Computed values

* TiB (space group Pnma), -2.4% biaxial strain in the (010) plane: rVV10 electronic DOS in a window of about ±0.2 eV centered on the Fermi energy 0.498 states/eV per atom, energy relative to the unstrained structure 20.52 meV per atom, average in-plane stress (tensile positive) -13.41 GPa
* hexagonal perovskite BaNiO3, -1% isotropic strain within the (0001) plane: HSE06 hybrid DFT unit cell dimension a 5.587 angstrom, cell parameter along the c axis 4.790 angstrom, volumetric mass density 6.257 g/cm^3, nearest-neighbor distance averaged over all atoms 2.046 angstrom, minimum first-shell coordination distance d_min of Ba 2.800 angstrom, longest Ba–neighbour distance in the first coordination sphere 3.000 angstrom [measured: unstrained BaNiO3 (hexagonal, P63/mmc): a = 5.631, c = 4.808 Å]
* HfPdNiGa (space group F-43m): HSE06 hybrid DFT lowest zone-centre optic mode frequency (negative when imaginary) 74.23 cm^-1
* Mn3Co5 (space group Pmm2), +3% biaxial strain in the (001) plane: DFT (PBEsol) net magnetization 0.30 Bohr magnetons per atom
* BaCeMn2O6 (space group P4/mmm): SevenNet-l3i5 (machine-learned potential) average volume per atom 12.5 Å^3/atom
* Ir2Pd2CoNi3Si4 (space group Fmm2), Fmm2 atomic arrangement: DFT (PBEsol) average volume per atom 12.2 Å^3/atom
* In2Ga3Al2P7 (space group R3m), uniaxial strain ∥ [1-100]: -1.5%: DFT (PBEsol) calculated electronic band gap 0.86 eV
* Pb4CdS4Te (space group I4/m): MACE-MPA-0 (machine-learned potential) formation energy from the elements -0.47 eV per atom
* C18H22Al2O4Se2 (space group P-1), at a pressure of 4 GPa: PET-OMat-S+D3(BJ) (machine-learned potential) average volume per atom 8.8 Å^3/atom [measured: C18H22Al2O4Se2 (P-1) at ambient pressure: volume = 11.39 Å³/atom (163 K, diffraction)]
* NbCo2Fe (space group P4/mmm): r2SCAN meta-GGA (remark: not the ground state; doubtful: it relaxed to a cell whose proportions differ from the given one's by over 8%) lowest zone-centre optic mode frequency (negative when imaginary) 175.7 cm^-1
* Cu3BiS4 (space group P-43m): MACE-MPA-0 (machine-learned potential) formation energy from the elements -0.22 eV per atom
* Cu2B2S3Se (space group P1): HSE06 hybrid DFT formation energy from the elements -0.39 eV per atom